{"formula": "gold indium antimonide (Au3InSb2)", "sg": "#139", "xc": "SevenNet-l3i5 (machine-learned potential)", "remark": "without LO-TO splitting", "top zone-centre optical mode [cm⁻¹]": 118}
{"formula": "AlBN2", "sg": "#160", "case": "at p = 3 GPa", "xc": "DFT-r2SCAN", "remark": "without LO-TO splitting", "top zone-centre optical mode [cm⁻¹]": 1035}
{"formula": "Na2NbO3F", "sg": "#107", "xc": "r2SCAN+D3(BJ)-ATM", "hole conductivity effective mass (directional harmonic mean) [m₀]": 1.611}
{"formula": "InGa2AsSb2", "sg": "#8", "xc": "DFT-PBEsol", "enthalpy of formation [eV atom⁻¹]": -0.1}
{"formula": "Au-In-Sn compound Au2InSn7", "sg": "#1", "xc": "r2SCAN+SOC", "remark": "doubtful: it includes the strain energy of another functional's geometry", "mixing enthalpy with respect to Ccce AuSn4 and Ccce AuIn4 [meV atom⁻¹]": -5.054}
{"formula": "Na2Mg2AsBi", "sg": "P4mm", "xc": "DFT (LDA)", "me* [m₀]": 0.07}
{"formula": "MnP-type iridium monosilicide", "xc": "OFR2", "volume per atom [Å³/atom]": 14, "experiment": "volume = 13.99 Å³/atom (diffraction)"}
{"formula": "sodium scandium manganese chloride (NaScMnCl6)", "sg": "#149", "xc": "r2SCAN+rVV10", "magnetic moment [μB per atom]": 0.6}
{"formula": "cinnabar CdTe", "sg": "P3121", "case": "+2.4% biaxial strain in the (10-10) plane", "xc": "r2SCANh", "calculated E_gap [eV]": 1.1, "experiment": "unstrained CdTe (zinc blende, F-43m): band gap = 1.5 eV"}
{"formula": "ordered Ta2.5Nb0.5Si", "sg": "#115", "xc": "DFT-HSE06", "calculated E_gap [eV]": 0.0}
{"formula": "indium orthotantalate", "sg": "#65", "case": "+4.5% (001) biaxial strain, out-of-plane dimension fixed", "xc": "DFT-HSE06", "nearest-neighbor distance averaged over all atoms [angstrom]": 2.048, "shortest In–neighbor distance in the first coordination shell [angstrom]": 2.171, "maximum first-shell bond length around indium [angstrom]": 2.382}
{"formula": "Rb-In-Pb-Sn compound Rb2In2PbSn", "sg": "#99", "xc": "DFT-r2SCAN", "volume per atom [Å³/atom]": 37}